r²SCAN gives HfTe2 (Fd-3m) an average volume per atom of 32 A^3/atom.
r²SCAN gives RhSi2O(PO4)3 (P321) an average volume per atom of 13 A^3/atom.
In experiments on PbO (P4/nmm), the volume is 19.65 Å³/atom (30 K, diffraction). HSE06+D3 predicts that α-PbO (P4/nmm) has an average volume per atom of 19 A^3/atom.
r²SCAN+rVV10 gives AgPbBr3 (Cmcm) an average volume per atom of 28 A^3/atom.
r²SCAN predicts that Gd2Sn2O7 (Fd-3m) has an average volume per atom of 13 A^3/atom.
r²SCAN+rVV10 predicts that SnGe7 (P-43m) has an average volume per atom of 24 A^3/atom.
Experimentally, Co (Fm-3m) has a volume of 11.13 Å³/atom (291 K, diffraction). r²SCAN predicts that Co (Im-3m) has an average volume per atom of 11 A^3/atom.
r²SCAN gives HfTaB4 (P6/mmm) an average volume per atom of 9 A^3/atom.